We ran r2SCAN meta-GGA on Cd3MnTe4 (Pmm2, #25) and found that its atomic volume is 34.4 Å³ per atom.
We ran r2SCAN+U on CsCrV2O7 (P2/c, #13) and found that its atomic volume is 13.3 Å³ per atom.
When Ca2TiSnGe2O10 (P-1, #2) is calculated with r2SCAN meta-GGA, the atomic volume is 12.4 Å³ per atom.
When orthorhombic perovskite LaCrO3 is calculated with r2SCAN meta-GGA, the atomic volume is 11.7 Å³ per atom. In experiments on it, the volume is 11.76 Å³/atom (293 K, diffraction).
When Mg2VO3 (Immm, #71) is calculated with r2SCAN+U+rVV10, the atomic volume is 9.5 Å³ per atom.
When Fe5Ir (Cmmm, #65) is calculated with r2SCAN meta-GGA, the atomic volume is 12.4 Å³ per atom.
We ran r2SCAN+rVV10 on YAlTe3 (Ama2) and found that its atomic volume is 36.1 Å³ per atom.
We ran r2SCAN meta-GGA on LuRuGe2 (Pbam, #55) and found that its atomic volume is 17.1 Å³ per atom.
When ZnInSbSe (R3m, #160) is calculated with r2SCAN+rVV10, the atomic volume is 28.9 Å³ per atom.
We ran r2SCAN meta-GGA on Ti4GaN2 (Cmcm, #63) and found that its atomic volume is 12.3 Å³ per atom.
We ran r2SCAN+rVV10 on Cd4TeSe3 (Pmm2, #25) and found that its atomic volume is 29.8 Å³ per atom.
When TiO2(H) (non-spin-polarized) is calculated with r2SCAN+U, the atomic volume is 12.9 Å³ per atom. Experimentally, TiO2 (P42/mnm) has a volume of 10.39 Å³/atom (diffraction).